Within PBE, cubic diamond (carbon) (ε$_{biax}$ = +1.5% in the (001) plane) is found to have a mean electronic relative permittivity of 5.795, a long-wavelength refractive index (mean over directions) of 2.407 and a birefringence (extraordinary less ordinary index) of -0.042. As measured, unstrained C (diamond, Fd-3m) has an electronic permittivity of 5.7 (square of refractive index) and a refractive index of 2.417 (white light). As measured, unstrained C (graphite, P63/mmc) has a size of the birefringence of 0.5 (single crystal).

K$_{4}$CdP$_{2}$ in #166 (ε_[0001] = +3%, uniaxial) was studied in LDA (remark: doubtful), where its mean electronic relative permittivity equals 5.105 and its long-wavelength refractive index (mean over directions) equals 2.259.

Within PBE, HfGeO4 in Cmmm (on the lattice of TiGeO4) is found to have a mean electronic relative permittivity of 4.468, a long-wavelength refractive index (mean over directions) of 2.114 and a lowest optical phonon at the zone centre (negative if imaginary) of -49.95 cm⁻¹.

Within PBEsol, Ge$_{5}$HfN$_{8}$ in #82 is found to have a mean electronic relative permittivity of 6.197 and a long-wavelength refractive index (mean over directions) of 2.490.

Within PBE+D2, stishovite (silica) in #136 (ε_[100] = +3%, uniaxial) is found to have a mean electronic relative permittivity of 3.462. As measured, unstrained SiO2 (amorphous) has an electronic permittivity of 2.13.

1T-SnSe2 in P-3m1 (-1.5% biaxial strain in the (0001) plane) was studied in PBE+D3(BJ) (remark: doubtful), where its mean electronic relative permittivity equals 12.43. In experiments on unstrained SnSe2 (P-3m1), the electronic permittivity is 10.7 (in the basal plane, infrared reflectivity).

Al$_{6}$P$_{5}$N in #157 (ε$_{biax}$ = +2.4% in the (0001) plane) was studied in PBE, where its mean electronic relative permittivity equals 8.349 and its long-wavelength refractive index (mean over directions) equals 2.889.

Within RPBE, magnesium silicon nitride in #156 (+1.5% equibiaxial strain in (0001), other strain components zero) (remark: doubtful) is found to have a mean electronic relative permittivity of 4.902 and a long-wavelength refractive index (mean over directions) of 2.214.

Within PBE, NaMgSb in P4/nmm (-3.6% biaxial strain in the (001) plane, other dimensions held) (remark: doubtful) is found to have a mean electronic relative permittivity of 9.417 and a long-wavelength refractive index (mean over directions) of 3.069.

Ga$_{2}$PAs in #156 was studied in PBE (remark: doubtful), where its mean electronic relative permittivity equals 12.19 and its long-wavelength refractive index (mean over directions) equals 3.491.

Within PBEsol, rutile germanium dioxide in #136 (remark: doubtful) is found to have a mean electronic relative permittivity of 4.714 and a long-wavelength refractive index (mean over directions) of 2.171. In experiments on it, the electronic permittivity is 4.1 (in the basal plane) and the refractive index is 2.05 (tetragonal, rutile).

Within LDA, rutile (titanium dioxide) is found to have a mean electronic relative permittivity of 7.980 and a long-wavelength refractive index (mean over directions) of 2.825. When TiO2 (P42/mnm) is measured, the electronic permittivity is 7 (rutile) and the refractive index is 2.6 (rutile, single crystal, at 1000 nm).

aluminum phosphate in #82 was studied in PBE, where its mean electronic relative permittivity equals 2.148, its long-wavelength refractive index (mean over directions) equals 1.466 and its birefringence (extraordinary less ordinary index) equals 0.000. When AlPO4 (P3221) is measured, the electronic permittivity is 2.32 (in the basal plane, optical value quoted from Weber's handbook). When AlPO4 (berlinite) is measured, the refractive index is 1.529 (at 589 nm, single tabulated index).

InGaAlP$_{3}$ in #156 was studied in PBE (remark: doubtful), where its mean electronic relative permittivity equals 10.02 and its long-wavelength refractive index (mean over directions) equals 3.166.

zinc-blende gallium nitride (ε_[111] = +1.5%, uniaxial) was studied in LDA, where its mean electronic relative permittivity equals 6.249. When unstrained GaN (zinc blende, F-43m) is measured, the electronic permittivity is 5.35 (single crystal, 300 K).

germanium nitride in #159 was studied in r2SCAN, where its mean electronic relative permittivity equals 4.934.

Within PBE, titanium orthosilicate in #216 is found to have a mean electronic relative permittivity of 2.582.

Within PBE, ScGaN$_{2}$ in #166 (ε$_{biax}$ = +1% in the (0001) plane) is found to have a mean electronic relative permittivity of 8.958.

calcium fluoride in #225 (ε$_{biax}$ = -1.2% in the (001) plane) was studied in PBE, where its mean electronic relative permittivity equals 2.309. When unstrained CaF2 (Fm-3m) is measured, the electronic permittivity is 2.05.

Na$_{4}$MgTe$_{2}$Cl$_{2}$ in #139 (ε_[110] = -2.25%, uniaxial) was studied in r2SCAN, where its mean electronic relative permittivity equals 4.031.

zinc-blende ZnSe in F-43m (+2% uniaxial strain along [111]) was studied in PBEsol (remark: doubtful), where its mean electronic relative permittivity equals 7.487 and its long-wavelength refractive index (mean over directions) equals 2.736. In experiments on unstrained ZnSe (F-43m), the electronic permittivity is 5.7 and the refractive index is 2.4 (mean value).

CuAu-ordered InGaP$_{2}$ in #115 (ε$_{biax}$ = -1.5% in the (001) plane) was studied in PBE (remark: doubtful), where its mean electronic relative permittivity equals 11.28.

Al$_{4}$Te$_{2}$SeS in #156 (ε$_{biax}$ = +0.8% in the (0001) plane) was studied in PBE+D3(BJ) (remark: doubtful), where its mean electronic relative permittivity equals 7.686.

Within PBE, GeSiO$_{4}$ in #20 is found to have a mean electronic relative permittivity of 2.534 and a long-wavelength refractive index (mean over directions) of 1.592.

zinc-blende cadmium sulfide in #216 (+3% equibiaxial strain in (111), other strain components zero) was studied in RPBE+D3 (remark: doubtful), where its mean electronic relative permittivity equals 6.106 and its long-wavelength refractive index (mean over directions) equals 2.471. In experiments on unstrained CdS (hawleyite, F-43m), the refractive index is 2.5 (at 589 nm). In experiments on unstrained CdS (zincblende, F-43m), the electronic permittivity is 5.27.

Cs$_{2}$Cd$_{2}$Cl$_{3}$I$_{3}$ in #115 was studied in PBE (remark: doubtful), where its mean electronic relative permittivity equals 4.501 and its long-wavelength refractive index (mean over directions) equals 2.122.

InGa$_{3}$N$_{4}$ in #6 (ε_[010] = +1%, uniaxial) was studied in PBE (remark: doubtful), where its mean electronic relative permittivity equals 7.731 and its long-wavelength refractive index (mean over directions) equals 2.780.

Within PBEsol, HfPtSi in F-43m is found to have a mean electronic relative permittivity of 15.59, a long-wavelength refractive index (mean over directions) of 3.948 and a birefringence (extraordinary less ordinary index) of 0.000.

boron nitride in #216 was studied in r²SCAN+D3(BJ), where its mean electronic relative permittivity equals 4.447, its long-wavelength refractive index (mean over directions) equals 2.109 and its birefringence (extraordinary less ordinary index) equals 0.000. Measurements on it find an electronic permittivity of 4.46 and a refractive index of 2.1 (zincblende). Measurements on BN (hexagonal layered (hBN), P63/mmc) find a size of the birefringence of 0.9 (single crystal, at 250 nm, optically negative, imaging spectroscopic ellipsometry).

Within PBEsol, TeSe$_{5}$ in #1 (remark: doubtful) is found to have a mean electronic relative permittivity of 32.20 and a long-wavelength refractive index (mean over directions) of 5.675.

Sn$_{3}$SiO$_{8}$ in #148 (+2.4% equibiaxial strain in (0001), other strain components zero) was studied in PBEsol (remark: doubtful), where its mean electronic relative permittivity equals 5.996 and its long-wavelength refractive index (mean over directions) equals 2.449.

AlBN2 in R3m was studied in PBEsol+D3(BJ), where its mean electronic relative permittivity equals 4.883, its long-wavelength refractive index (mean over directions) equals 2.210 and its birefringence (extraordinary less ordinary index) equals -0.013.